zircon-type YAsO4 / r2SCAN meta-GGA / theoretical density: 4.81 g/cc / E_compound − E_competing phases: -191 meV/atom / atomization energy per atom: 5.68 eV atom⁻¹ [observed: density = 4.866 g/cm³ (chernovite, single crystal, calculated from X-ray cell)]
CoSc2Ta3O6F12 (space group P-3, no. 147) / r2SCAN+rVV10 / theoretical density: 5.12 g/cc / E_compound − E_competing phases: 48 meV/atom / atomization energy per atom: 6.15 eV atom⁻¹
BaTa2O6 (space group Fm-3m) / G0W0 from r2SCAN, with spin-orbit coupling where it matters, at 300 K / n-type DOS effective mass m_d* at the G₀W₀ level: 0.70 m_e
TaWB2 (space group Pmc21, no. 26) / r2SCAN meta-GGA / calculated bandgap: 0.00 eV
La4Cu2O9 (space group Pbcn, no. 60) / r2SCAN+U / shear modulus μ: 47 GPa / modulus of elasticity: 125 GPa
Cu2O (space group Pn-3m, no. 224) / HSE06 hybrid DFT / bulk modulus K at the HSE06 level: 113 GPa / HSE06 shear modulus G: 11 GPa / modulus of elasticity (HSE06): 33 GPa [observed: bulk modulus = 112 GPa (cuprite, simple cubic, quoted earlier experiment), shear modulus = 10.35 GPa (cuprite), Young's modulus = 30.12 GPa (cuprite, 293 K)]
(110)-oriented Sn4Ge4SeS7 surface (space group P21, no. 4) / r2SCAN+rVV10 / surface energy σ: 0.43 J m⁻²
ZnAl3ZrN5 (space group P63mc, no. 186) / r2SCAN meta-GGA / B_0: 202 GPa
LiYTi2O6 (space group Pmc21, no. 26) / r2SCAN with the gap of HSE06, with independent particles / largest principal refractive index in the long-wavelength limit: 2.19 / E_0 (Wemple-DiDomenico model): 8.1 eV
CaMg3O4 (space group Pm-3m, no. 221) / DD-r2SCANH / calculated bandgap: 7.09 eV
MgZn2N2 (space group Ibca, no. 73) / HSE06 hybrid DFT / calculated bandgap: 1.49 eV
defect chalcopyrite CdGa2Te4 (space group I-4), start: r²SCAN / GW (G0W0 from r2SCAN) / calculated bandgap: 2.28 eV
WIrGa (space group F-43m, no. 216) / r2SCAN meta-GGA / average volume per atom: 17.1 Å³ per atom
Pd5Au2O8 (space group P41212, no. 92) / DFT (PBEsol) / enthalpy of formation: -0.35 eV atom⁻¹
(011)-oriented VMn2Co3Ge2Si surface (space group Amm2, no. 38) / r2SCAN meta-GGA / surface energy σ: 1.86 J m⁻²
(01-12)-oriented Cu37Ga9Si6 surface (space group R3m, no. 160) / r2SCAN meta-GGA / surface energy σ: 1.26 J m⁻²
BaBi2O (space group P-3m1, no. 164) / r2SCAN meta-GGA / shear modulus μ: 11 GPa / modulus of elasticity: 29 GPa
NbMoO4 (space group P212121, no. 19) / r2SCAN+U / maximum magnetic moment on an individual atom: 1.67 μ_B / J_s: 0.00 T / ferromagnetic stabilization energy relative to the lowest competing magnetic order: -4 meV per magnetic atom
AuIn8Pb2 (space group P4/mmm, no. 123) / a learned potential, on a structure that the potential relaxed and DFT didn't / volume of the MLFF-optimized structure without DFT optimization: 25.79 Å³ per atom / ΔE_f with both energy and relaxation from an ML potential instead of DFT: -0.016 eV atom⁻¹ / ΔE_MLIP vs. competing phases (MLIP-relaxed, not DFT-relaxed): 52 meV/atom
Cu5AlTe4 (space group I-42m, no. 121) / r2SCAN+rVV10 / average volume per atom: 22.1 Å³ per atom
VO (space group Pmmn), temperature: 300, mass of: V, mass: 24.3 / Boltzmann equation in r2SCAN+U, with V's mass set to 24.3 (remark: without scattering by spins) / Tr(κ_ph)/3 at T = 300 K from the phonon Boltzmann equation at the r2SCAN+U level, with one atomic species assigned a different mass: 104.87 W m⁻¹ K⁻¹ / largest principal value of the r2SCAN+U BTE lattice thermal conductivity tensor at 300 K after mass substitution on one element: 128.15 W m⁻¹ K⁻¹ / lattice thermal conductivity along the least conductive direction at 300 K (BTE, r2SCAN+U, atomic mass of one element modified): 88.94 W m⁻¹ K⁻¹ / ratio of highest to lowest directional lattice thermal conductivity at 300 K from the Boltzmann transport equation with r2SCAN+U and a modified atomic mass for one element: 1.44 / mean lattice thermal conductivity κ_l at 300 K with all elements monoisotopic and one assigned a different mass (Boltzmann transport, r2SCAN with a Hubbard U): 105.23 W m⁻¹ K⁻¹ / κ_L along a at 300 K (r2SCAN+U BTE, one element's mass changed): 128.15 W m⁻¹ K⁻¹
Cs2CdSn (space group P42/m, no. 84) / HSE06 hybrid DFT / calculated smallest direct band-gap energy E_g,dir: 1.07 eV
OsCuAl3 (space group P3m1, no. 156) / Meep, on r2SCAN / wire grid polarizer contrast ratio at 365 nm: 22.1 dB / 365 nm transmittance as a wire-grid polarizer: 65 %
ScAsS3 (space group Cmc21) / r2SCAN, static, by perturbation theory / powder-averaged static SHG coefficient: 23.18 pm/V / maximum co-polarised NLO coefficient d in the static limit: 39.28 pm/V